Calculated properties

Formula & Symmetry & System & Method & Volume [A^3/atom] & experiment \\
\hline
ordered Cs0.5Na0.5LaO2 & P-1, #2 & - & r2SCAN+rVV10 & 19.1 & - \\
PtZr & Cmcm, #63 & spin polarization neglected & r2SCAN & 19.1 & PtZr (Pm-3m): volume = 18.13 Å³/atom (diffraction) \\
InBaLiSb2 & I-4m2, #119 & - & HSEsol & 29.0 & - \\
SrCoO2 & I-42d & - & r2SCAN+U+rVV10 & 13.9 & - \\
potassium hafnium fluoride & P-62m, #189 & - & r2SCAN & 13.6 & - \\
RuGdPO & P4/nmm, #129 & - & PBE & 16.1 & - \\
CuIrNdGe2 & P4/nmm, #129 & - & PBE & 18.6 & - \\
Cu2BaO3 & P4_12_12, #92 & - & r2SCAN & 13.9 & - \\
Fe4ThP2 & P4_2/mnm, #136 & - & r2SCAN & 14.5 & - \\
TiBa4Po3O12 & R3, #146 & - & HSE06 & 16.2 & - \\
Os2Ca2Si2B & I4/mmm, #139 & - & r2SCAN & 18.0 & - \\
BiCaLi & P-62m, #189 & - & PBE & 26.8 & - \\
Cu2CsSe3 & Cmcm, #63 & - & r2SCAN & 26.9 & - \\
AgAl3Te5 & Cc & no spin & r2SCAN & 31.6 & - \\
Pb2Ni2Mg13 & I4/mmm, #139 & - & r2SCAN & 21.2 & - \\
KFeBr4 & I-42m & - & r2SCAN+U+rVV10 & 34.6 & - \\
Sn4SrCs2 & Cmcm, #63 & - & r2SCAN & 49.2 & - \\
PdFeLi2O4 & P-1, #2 & - & r2SCAN & 9.5 & - \\
(SBr3)(BBr4) & R3m & - & r2SCAN+D4 & 33.7 & - \\
HgTl2Te & I4/mcm & no spin & r2SCAN & 33.2 & - \\
(C2H10N2)(Br2)Br2 & C2/c, #15 & - & HSE06+D3 & 12.8 & - \\
trichromium tetroxide & Immm, #71 & - & r2SCAN+U & 10.4 & - \\
NbRbBr6 & R-3, #148 & - & r2SCAN+rVV10 & 31.5 & - \\
CaY2SnO6 & P-1 & - & PBE & 14.7 & - \\